Cs2CdSnTeSe3 (Cmc21) by DFT-LDA (remark: doubtful: it includes the strain energy of another functional's geometry) → relative energy E<sub>rel</sub> (reference: Cm ordering) -5.490 meV/atom
CuTa<sub>2</sub>O<sub>6</sub> (copper(II) tantalate) (P-42<sub>1</sub>m) by DFT (r2SCAN) → largest single-site spin moment (m<sub>max</sub>) 0.719 μ_B, relative energy E<sub>rel</sub> (reference: P42/mnm ordering) 0.371 meV/atom
Ni3Pd2Cu (P-3m1), at 3 GPa by DFT (r2SCAN) → mean atomic volume 12.3 Å^3/atom
TaTiPtAl<sub>3</sub> (P-3m1), P-3m1-type order, 25% pairs of dissimilar atoms by PET-MAD-S 1.6 (machine-learned potential) → mean atomic volume 15.5 Å^3/atom
Fe<sub>2</sub>AlB<sub>2</sub> MAB phase, under biaxial strain of +0.8% in the (001) plane by DFT (r2SCAN) → net magnetic moment μ 0.58 μB per atom; vs measured: unstrained Fe2AlB2 (orthorhombic Fe2AlB2 type, Cmmm): saturation moment per atom 0.5 μB (powder, SQUID magnetometry)
RhPt<sub>5</sub>Cu<sub>4</sub> (P4/mmm) by DFT-LDA → mean density of states in a window of roughly ±0.2 eV centred on E<sub>F</sub> 1.130 states/eV per atom
Hf<sub>2</sub>MnAu<sub>9</sub> (P4/mmm), cell parameters taken from Nb<sub>2</sub>MnAu<sub>9</sub> by PET-OMat-S (machine-learned potential) → elastic stiffness constant C<sub>44</sub> 17.57 GPa, Poisson's ratio ν<sub>H</sub> in the Hill approximation 0.442, longitudinal acoustic velocity (polycrystalline average) 3.144 km s⁻¹, polycrystalline transverse sound velocity 1.016 km s⁻¹, Debye temperature from elastic constants 131.4 K
Al<sub>3</sub>PBi<sub>2</sub> (P4/mmm) by DFT-LDA → mean density of states in a window of roughly ±0.2 eV centred on E<sub>F</sub> 0.461 states/eV per atom
CaLaAgSe<sub>3</sub> (P2<sub>1</sub>/m) by PET-MAD-S 1.6 (machine-learned potential) (remark: without LO-TO splitting) → highest Γ-point phonon frequency 185 1/cm
Mo<sub>2</sub>ReSSe<sub>5</sub> (Cm), external pressure of 4 GPa by rev-vdW-DF2 → mean density of states in a window of roughly ±0.2 eV centred on E<sub>F</sub> 0.414 states/eV per atom
AlSbSe (P2<sub>1</sub>/m), cell parameters taken from AlAsSe by RS-DDH → calculated E<sub>g</sub>^dir 1.894 eV
SrHfSe<sub>3</sub> (strontium hafnium selenide) (I4/mcm) by DFT (PBEsol) (remark: without LO-TO splitting) → highest Γ-point phonon frequency 260 1/cm
CClN (Pmmn), at 3 GPa by r²SCAN+D3(BJ) → average electron effective mass 0.77 m0
C<sub>5</sub>F<sub>2</sub>BrI<sub>2</sub>N (P2<sub>1</sub>/c) by DFT-LDA → average electron effective mass 1.55 m0
chalcopyrite copper thiogallate (I-42d), uniaxial strain ε = -1% along [110] by DFT (PBEsol) → hole conductivity effective mass (directional harmonic mean) 0.326 m0, E(ε) − E(0) 0.619 meV/atom, uniaxial tensile stress (negative in compression) -1.015 GPa; vs measured: unstrained CuGaS2 (I-42d): hole mass 0.69 m_e (single crystal, Hall-effect analysis)
KAgH3 (I4/mmm) by PET-OMat-S (machine-learned potential) → elastic stiffness constant C<sub>44</sub> 17.71 GPa, Poisson's ratio ν<sub>H</sub> in the Hill approximation 0.178, longitudinal acoustic velocity (polycrystalline average) 3.066 km s⁻¹, polycrystalline transverse sound velocity 1.918 km s⁻¹, Debye temperature from elastic constants 260.1 K